Computed values

tungsten monocarbide (WC) (space group P-6m2), Mn diffusion by exchange with a vacancy, W-site substitutional–vacancy pair, vacancy also on the W site by optB86b-vdW on r2SCAN geometries (remark: not checked against measurements) -> vacancy–solute binding energy, positive for attraction 0.11 eV
gallium monophosphide (GaP), substitutional Cr on the Ga site, chemical potentials referenced to the elemental phases by rev-vdW-DF2 with HSE06 band edges (remark: not checked against measurements) -> formation energy (EF = Eg/2) 1.60 eV, lowest-formation-energy charge state at midgap 0.00 e
Cd3Lu (space group Cmcm), lattice parameters ordered b > a > c by DFT-r2SCAN -> unit-cell parameter a 7.135 Å, cell parameter along the b axis 10.550 Å, unit-cell edge length c 4.772 Å; vs experiment: a = 7.14, b = 10.517, c = 4.771 Å (diffraction, on the paper's own axes)
gallium mononitride (GaN) (space group P6_3mc), B substituting for Ga at the I2 intrinsic stacking fault on (0001), in the q = 0 charge state by PBEsol on r2SCAN geometries (remark: not checked against measurements) -> ΔE_seg (site adjacent to the fault plane, nearest position, negative = segregation favored) -0.010 eV, E_seg at the most stable site near the fault, negative for binding -0.021 eV
interstitial H at the coincidence interface of Al-terminated θ-CuAl2(001) with TiN(001), one solute atom per 0.72 nm², with TiN strained 0.3% and 0.3% to fit a 1:4 surface-cell match at 0° rotation by RPBE (remark: not checked against measurements; an idealized interface, with no sites tried inside the TiN) -> segregation energy of the most favorable segregation site, with respect to an interstitial site in bulk CuAl2 (negative for binding) -0.38 eV
gaseous AsH(NMe2), name: (dimethylamido)hydridoarsenic by binary-encounter-Bethe (BEB) theory on Hartree-Fock orbitals with an ωB97M-V threshold (remark: not checked against measurements) -> ⟨σ_ion v⟩ for Maxwellian electrons at kT_e = 2 eV 7.7e-16 m³/s, ⟨σ_ion v⟩ for Maxwellian electrons at kT_e = 3 eV 4.2e-15 m³/s, ⟨σ_ion v⟩ for Maxwellian electrons at kT_e = 5 eV 2.1e-14 m³/s, ⟨σ_ion v⟩ for Maxwellian electrons at kT_e = 10 eV 9.3e-14 m³/s
conversion of adsorbed Mo(OH)Cl4 and adsorbed hydrogen into adsorbed MoCl4 and adsorbed H2O on Mo(110) by RPBE//rev-vdW-DF2 (remark: this method puts whole depositions too far uphill) -> ΔE_rxn (species adsorbed separately) 0.24 eV
the reaction CH2CH* + O* → C2H2* + OH* on Rh(211) by harmonic transition-state theory on RPBE//rev-vdW-DF2 -> log₁₀(k1/s⁻¹), forward step, per site with θ = 1 for each adsorbed reactant, T = 200 °C -2.4, log₁₀(k1/s⁻¹), forward step, per site with θ = 1 for each adsorbed reactant, T = 300 °C 0.2, log₁₀(k1/s⁻¹), forward step, per site with θ = 1 for each adsorbed reactant, T = 400 °C 2.0, 300 °C reverse rate constant per site at unit coverages, log10(k/s⁻¹) -1.8